compound  space group  case  theory  average volume per atom [Å3/atom]  measured
CaMgSn  Pnma, no. 62  -  GGA-PBEsol  26  volume = 26.68 Å³/atom (diffraction)
AuInPd2  Pmm2  -  GGA-PBEsol  16  -
Ni9CdIn2  P-3m1, no. 164  -  r²SCAN  13  -
Ba2SrZn  P4mm, no. 99  -  vdW-DF3-opt2  43  -
Zn2Hg2SeTe3  Pmm2, no. 25  -  HSE  30  -
ordered Si0.5Ge0.5  R-3m, no. 166  under biaxial strain of +3% in the (11-20) plane  WC  23  -
ordered CdS0.75Se0.25  I4/mmm, no. 139  -2% [100] uniaxial strain  MACE-MPA-0 (machine-learned potential)  21  -
Ge2AsPSe2  P-1, no. 2  -  HSE06+D3(BJ)  23  -
SrCuH3  Cmc2_1, no. 36  at 5 GPa  GGA-PBEsol  11  -
Ag2ZnSiS2Se2  C2  -  PBEsol+U  21  -
TiV6Ga  Amm2, no. 38  -  PET-OMat-S (machine-learned potential)  14  -
InScB2Sb4  I-42m, no. 121  -  GGA-PBEsol  24  -
ZrNbAl4  F-43m, no. 216  -  HSE  17  -
LuCoSi  P4/nmm, no. 129  -  GGA-PBEsol  16  -
TiCu2Al  Fm-3m  -  r²SCAN  13  volume = 13.66 Å³/atom (diffraction)
Sn4Pb  I4/m, no. 87  -  HSE  28  -
HfZr2TiN4  P-6m2, no. 187  -  GGA-PBEsol  11  -
Al3N2P  P3m1, no. 156  -  HSE  13  -
Na4BaAs2  R-3m, no. 166  -  HSE  27  -
ZnNi2Ga  Fm-3m, no. 225  -  MS2  12  -
cubic indium nitride  -  +1% [110] uniaxial strain  LDA  15  unstrained InN (P63mc): volume = 15.39 Å³/atom (diffraction)
tantalum digermanide  Fddd, no. 70  -  HSEsol  16  TaGe2 (P6222): volume = 15.79 Å³/atom (diffraction)
Ti3HfIn2  P4/mmm  -  r2SCAN+SOC  19  -
HgHI  P1  -  optB88-vdW  29  -
La2TaNb3Co4  C222, no. 21  -  r²SCAN  19  -
niobium monoxide  Pm-3m, no. 221  -0.5% [111] uniaxial strain  PET-OMat-S (machine-learned potential)  13  unstrained NbO (Pm-3m): volume = 12.44 Å³/atom (diffraction)
calcium peroxide  Pna2_1, no. 33  under biaxial strain of -1% in the (001) plane  PET-OMat-S+D3(BJ) (machine-learned potential)  12  -
MgGeN2  R-3m  -2% biaxial strain in the (10-10) plane  PET-OMat-S+D3(BJ) (machine-learned potential)  9  -
IrNiSi2  Pmm2, no. 25  -  GGA-PBEsol  12  -
Lu4HfZrN6  C2/m, no. 12  -  r²SCAN  13  -
MgPb4S5  R3m, no. 160  -  mBEEF  32  -
TiMo3C2N2  I4/mmm  -  GGA-PBEsol  10  -